Calculated properties

* Br1 F2 K1 Pb1 (space group Cmcm): r2SCAN meta-GGA atomic volume 22.7 Å³/atom
* C14 Be2W: r2SCAN meta-GGA lattice parameter a 4.440 angstrom, cell length c 7.305 angstrom; vs observed: a = 4.452, c = 7.309 Å (powder X-ray diffraction)
* F6 Ga1 In1 (space group R-3), (11-20) face, 5.2 Å thick film: DFT-LDA IP 10.13 eV
* Hf1 Sc1 Sn1 (space group P4/nmm), (100) face, 6.3 Å thick film: r2SCAN+SOC (remark: doubtful: it includes the strain energy of another functional's geometry) E_surf 1.67 J m⁻²
* ZrPd2Cu (space group Pmmn): r2SCAN+rVV10 atomic volume 15.4 Å³/atom
* In4 Rh1 Sc5 (space group P4/mmm): HSE06 hybrid DFT (remark: doubtful: it includes the strain energy of another functional's geometry) E_form -0.68 eV atom⁻¹
* α-arsenic tritelluride, substitutional Sc impurity at the Te site (site 1 of 3), 1 of 18 replaced: SCAN (remark: doubtful: it includes the strain energy of another functional's geometry) energy of substitution -0.73 eV
* Ge1 Pd1 Pt1 (space group P3m1), (11-20) face, 6.1 Å thick film: HSE06 hybrid DFT density of electronic states g(E) within roughly 0.2 eV on either side of the Fermi level 0.338 states/eV per atom
* HfTa3C2As2 (space group P3m1), (11-20) surface, 6.6 Å film: r2SCAN+SOC density of electronic states g(E) within roughly 0.2 eV on either side of the Fermi level 0.483 states/eV per atom
* HfNbCoGe2 (space group C2/m): PET-OMat-S (machine-learned potential) K0 165 GPa
* Cr1 H6 K2 Na1 (space group Fm-3m), (110) face, 11.4 Å thick film: AM05 maximum local spin moment 2.673 μ_B
* Pt2 Rh7 (space group P-31m), (0001) face, 19.8 Å thick film: mBEEF density of electronic states g(E) within roughly 0.2 eV on either side of the Fermi level 1.470 states/eV per atom
* Ca3Gd4O9 (space group R3), In substituting for Ca (site 3 of 3), 1 in 6: r2SCAN meta-GGA (remark: doubtful: it includes the strain energy of another functional's geometry) energy of substitution 4.60 eV
* Al3 Ir1 Nb2 (space group P6_3/mmc), (10-10) face, 13.4 Å thick film: HSE06 hybrid DFT density of electronic states g(E) within roughly 0.2 eV on either side of the Fermi level 0.362 states/eV per atom
* As1 Ga1 Mg1 (space group C2), (100) face, 3.7 Å thick film: r2SCAN meta-GGA IP 4.43 eV
* Au1 Cu2 Pd5 (space group I4/mmm), neutral missing Au atom, 32-site supercell: r2SCAN meta-GGA average displacement of first-nearest-neighbor atoms away from the defect site -0.061 angstrom, maximum host-atom displacement 0.087 angstrom
* Ni2Se3 (space group R-3c), (10-11) surface, 10.0 Å film: r2SCAN+rVV10 computed E_gap 0.00 eV
* Al3 Ga1 Ni8 Sc2 Ti2 (space group Cm): SevenNet-0 (machine-learned potential) K0 140 GPa
* S5 Sn4 (space group I4/m): r2SCAN meta-GGA K0 51 GPa
* perovskite lanthanum scandate, substitutional P impurity at the O site (5-fold site), doped with 4.17% phosphorus: B3LYP computed maximum bandgap in the neighbourhood of the Fermi energy 2.487 eV, computed E_gap (HOMO-LUMO) 1.871 eV, total spin moment per cell 1 μ_B, maximum local spin moment 0.462 μ_B; vs observed: undoped LaScO3 (Pnma): band gap 6.0 eV (onset of optical conductivity)
* Cu2 Hg1 S2 Si1 Te2 (space group Fmm2): DFT (PBEsol) E_form -0.22 eV atom⁻¹
* Cd2 Ga1 Li1 Se4 (space group I-42m): HSE06 hybrid DFT hole effective mass mh* harmonically averaged over directions 0.397 m₀
* Heusler TaCo2Al, substitutional Ru impurity at the Co site, 1 of 16 replaced: PET-OMat-S (machine-learned potential) energy of substitution -0.21 eV
* NiCu (space group I41/amd), (001) surface, 5.2 Å film: DFT (PBEsol) E_surf 2.34 J m⁻²